* NaTiFeBiO₆ (R3): DFT-HSE06 calculated bandgap 0.00 eV
* La₂Y₂Sn₂O (I4/mmm): DFT-r2SCAN volume per atom 27.0 Å³ per atom
* CaYSeS (R3m), +3.6% shear, axes [0001] and [11̄00]: DFT-r2SCAN average nearest-neighbor distance 2.780 angstrom, minimum distance from Se to its nearest neighbors 2.846 angstrom, longest Se–X distance (X = first-shell neighbor) 2.958 angstrom
* ZnHfN2 (P3m1), at 5 GPa: GW (G0W0@r2SCAN) calculated minimum direct band gap 3.726 eV
* LaTaSi (P4/nmm), constrained to the LaZrSi lattice: DFT-r2SCAN (remark: doubtful: the average over energy may be far from the value at the Fermi level itself, and can even change the other way) DOS within ~0.2 eV of EF 0.817 states/eV per atom
* ScAg₂Zn₃ (P6/mmm), constrained to the ScPd₂Zn₃ lattice: DFT-r2SCAN ρλ along the c-axis 9.878 10⁻¹⁶ Ω m²
* V5RhAl2 (P-4m2): r2SCAN+SOC E_f -0.39 eV atom⁻¹
* InAlO₃ (R3̄): PET-OMAD-S (machine-learned potential) modulus of rigidity (Hill average) 92.89 GPa, polycrystalline Young's modulus (Hill) 240.1 GPa, elastic stiffness constant C11 344.9 GPa, elastic stiffness constant C12 147.9 GPa, elastic stiffness constant C13 111.4 GPa, elastic stiffness constant C33 312.7 GPa
* Cd6Te5S (I222): PET-OMat-S (machine-learned potential) volume per atom 30.7 Å³ per atom
* WMoSe₄ (Cm), external pressure of 6 GPa: DFT (LDA) calculated minimum direct band gap 1.206 eV; vs observed: WMoSe4 (alloy, P63/mmc) at ambient pressure: smallest direct gap = 1.6 eV (80 K, reflectance)
* SSe₂ (P4₁2₁2): DFT-HSE06 max. Γ phonon freq. (computed cell) 267.5 cm^-1
* K₂CaCdSb₂ (P4̄m2): AM05 elastic stiffness constant C33 32.74 GPa, elastic stiffness constant C44 9.26 GPa, Voigt-Reuss-Hill Poisson ratio ν_VRH 0.252, aggregate compressional wave velocity VP 3.151 km/s, polycrystalline transverse sound velocity 1.814 km/s, Debye temperature ΘD from the average sound velocity 184.6 K
* HfIn₃N₄ (Pm3̄m), (110) biaxial strain, ε = +1.6%: DFT-r2SCAN (remark: without LO-TO splitting) ω_max(Γ) 483 cm^-1
* Ba3SSe2 (Immm): LDA+SOC (remark: doubtful: it includes the strain energy of another functional's geometry) E_f -2.14 eV atom⁻¹
* α-tin monosulfide (Pnma), (010) biaxial strain, ε = +1.2%: DFT-r2SCAN longest S–X distance (X = first-shell neighbor) 2.639 angstrom
* Hf₃NbC₄ (Pm3̄m), constrained to the Hf₃ZrC₄ lattice: DFT-PBEsol DOS within ~0.2 eV of EF 0.208 states/eV per atom